With r2SCAN, we obtain for MnLaSiF in P4/mmm a magnetic moment per atom of 0.00 μB per atom.
With r2SCAN, we obtain for BaMgGeO4 in I-4 a magnetic moment per atom of 0.00 μB per atom.
Calculations on Heusler TiCo2Ge with r2SCAN yield a magnetic moment per atom of 0.50 μB per atom. Experimentally, it has a saturation moment per atom of 0.485 μB (L2_1 Heusler, 5 K, SQUID magnetometry).
Calculations on Be4Co3S7 (beryllium cobalt sulfide) in C2 with r2SCAN yield a magnetic moment per atom of 0.00 μB per atom.
With r2SCAN, we obtain for ZnThB2O6 in I-42d a magnetic moment per atom of 0.00 μB per atom.
Calculations on LaMnFeO6 (lanthanum manganese iron oxide) in P312 with r2SCAN yield a magnetic moment per atom of 0.00 μB per atom.
With r2SCAN, we obtain for Sc2N (scandium nitride) in R-3m a magnetic moment per atom of 0.00 μB per atom.
Calculations on Ca9Sb6O2 in I4/m with r²SCAN+rVV10 yield a magnetic moment per atom of 0.00 μB per atom.
Calculations on Ba3SiO5 in I4/mcm with r2SCAN yield a magnetic moment per atom of 0.00 μB per atom.
Calculations on LaCoO2F in P4/mmm with r2SCAN yield a magnetic moment per atom of 0.00 μB per atom.
Calculations on scheelite WSrO4 with r2SCAN yield a magnetic moment per atom of 0.00 μB per atom.
Calculations on BeMo2O4 in Fd-3m with r2SCAN yield a magnetic moment per atom of 0.00 μB per atom.